DFT results

As measured, NiSi (Pnma) has a formation enthalpy of -86.3 kJ/mol, or -0.447 eV/atom. vdW-DF2 predicts that nickel monosilicide in Pmmn, no. 59 (remark: doubtful: it includes the strain energy of another functional's geometry) has an E_f of -0.06 eV atom⁻¹.
GGA-PBEsol gives the (11-20) surface of NaYS2 in R-3m (9.8 Å film) a valence band maximum below the vacuum level of 4.73 eV.
SevenNet-0+D3(BJ) (machine-learned potential) predicts that SiCO4 in C2221, no. 20 has a bulk modulus of 53 GPa.
vdW-DF gives a (001) slab of rocksalt titanium mononitride in Fm-3m, no. 225 (film thickness 8.4 Å) a density of states N(E) averaged over approximately E_F ± 0.2 eV of 0.525 states/eV per atom.
HSE06+D3(BJ) predicts that CuAuLi4Sb2 in R3m, no. 160 has a theoretical lowest direct bandgap of 0.627 eV.
GGA-PBEsol predicts that a neutral Ta vacancy in Ru2TaTi in P4/mmm, no. 123 (32-site supercell) has a density of states N(E) averaged over approximately E_F ± 0.4 eV of 0.461 states/eV per atom.
r²SCAN gives VSiC2 in P3m1 a density of states N(E) averaged over approximately E_F ± 0.2 eV of 0.377 states/eV per atom.
r²SCAN predicts that Si2GeN4 in P21/m, no. 11 has a theoretical lowest direct bandgap of 4.642 eV.
GGA-PBE predicts that Zn incorporated on the Ga sublattice in AlGaCoFe in P4mm, no. 99 (substituted fraction x = 1/8) (remark: doubtful) has a total spin moment m_s of the cell of 4.053 μB.
GGA-PBE predicts that a neutral In-on-Al antisite in Li2InAlS4 in I-4 (32-atom cell, from the pure elements) (remark: doubtful: it includes the strain energy of another functional's geometry) has a defect formation energy of 1.63 eV.
When AlN (P63mc) is measured, the electron affinity is 1.9 eV. revTPSS gives a (10-10) slab of wurtzite aluminum nitride in P63mc, no. 186 (film thickness 8.1 Å) an EA of 2.94 eV.
As measured, Sb (rhombohedral, R-3m) has a work function of 4.6 eV. GGA-PBEsol predicts that a (0001) slab of rhombohedral antimony in R-3m, no. 166 (film thickness 18.4 Å) (remark: doubtful: the k-mesh, or the interpolation on it, may be too coarse) has a WF of 4.30 eV.
GGA-PBE predicts that Ge2InSbTe5 in P3m1, no. 156 has a density of states N(E) averaged over approximately E_F ± 0.4 eV of 0.315 states/eV per atom.
GGA-PBE predicts that a (010) slab of ordered PbZr0.5Ti0.5O3 in Amm2, no. 38 (film thickness 8.0 Å) has an EA of 2.56 eV.
GGA-PBE gives neutral O at an interstitial site in CSi2 in P3m1, no. 156 (24-site supercell) (remark: doubtful: the cells may differ in a second way, such as a distortion that only some of them made, so their differences needn't come from the stated change) a density of states N(E) averaged over approximately E_F ± 0.4 eV of 0.157 states/eV per atom.
GGA-PBE predicts that Sb incorporated on the Sn sublattice (next to 4 Ge) in Sn3CGe2 in P3m1, no. 156 (substituted fraction x = 1/12) has a density of states N(E) averaged over approximately E_F ± 0.4 eV of 0.198 states/eV per atom.
r²SCAN gives Al2Ga3InAs2Sb4 in C2, no. 5 an E_f of 0.06 eV atom⁻¹.
r²SCAN predicts that a (11-20) slab of WZrC2 in P-6m2, no. 187 (film thickness 4.6 Å) has a WF of 3.69 eV.
GGA-PBEsol gives SnInSr in P63/mmc, no. 194 a theoretical E_LUMO − E_HOMO of 0.000 eV.
SevenNet-0 (machine-learned potential) predicts that HfTiN2 in Pmmn has a G_VRH of 110.6 GPa, a polycrystalline Young's modulus (Hill) of 294.3 GPa, a Poisson's ratio ν_H in the Hill approximation of 0.331, a polycrystalline longitudinal sound velocity of 6.663 km s⁻¹, a polycrystalline shear wave velocity of 3.352 km s⁻¹ and a Debye temperature (elastic) of 507.4 K.
GGA-PBEsol predicts that a (10-10) slab of Sn3SeTe2 in P-3m1, no. 164 (film thickness 3.8 Å) has a surface energy per unit area of 0.54 J m-2.
GGA-PBEsol predicts that a (101) thin film of FeMn (around 8 Å thick, {111} surface in the parent cubic setting, substitutional Co on the outermost Mn sites) (remark: doubtful: the cells may be in different spin or electronic states, so their differences needn't come from the stated change) has a mean distance to the closest neighbouring atom of 2.392 angstrom, a geometric thickness (center to center of the outermost atoms) of 5.938 angstrom and a substituent–host nearest-neighbor distance in the film of 2.410 angstrom.
GGA-PBEsol predicts that Ag6In8BiSb in Cm has an atomic volume of 22.9 A^3/atom.
r²SCAN gives Si incorporated on the N sublattice in yttrium mononitride in P63/mmc, no. 194 (substituted fraction x = 1/24) a ΔE_sub of 5.96 eV.
GGA-PBE predicts that Sb substituting for Si (9-fold site) in Ta5Si3 in Fmmm (1 in 12) has a density of states N(E) averaged over approximately E_F ± 0.4 eV of 0.393 states/eV per atom.
GGA-PBEsol gives AlGa2Sb2As in Cm, no. 8 a mixing enthalpy with respect to Cm Ga2AlSb3 and Cm Ga2AlAs3 of 17.38 meV atom⁻¹.
BLYP gives neutral H at an interstitial site in SnCu3 in P63/mmc, no. 194 (24-site supercell) a density of states N(E) averaged over approximately E_F ± 0.4 eV of 0.262 states/eV per atom.
PET-OMAD-S (machine-learned potential) gives Al4In4Sb7As in Fmm2 an E_f of -0.11 eV atom⁻¹.
r²SCAN gives a neutral Se-on-Te antisite in a sheet of WSeTe (36-atom cell) (remark: doubtful) a valence band maximum below the vacuum level of 5.00 eV.
GGA-PBE gives a (100) slab of ordered W0.5Mo0.5Si2 in C2/m, no. 12 (film thickness 3.9 Å) a WF of 4.47 eV.
r²SCAN predicts that the (100) surface of KCu3S2 in C2/m (13.2 Å film) (remark: doubtful: it includes the strain energy of another functional's geometry) has a surface energy per unit area of 0.48 J m-2.
PBE0@PBE gives the (100) surface of SnGeO4 in Cmmm (13.1 Å film) an EA of 6.90 eV.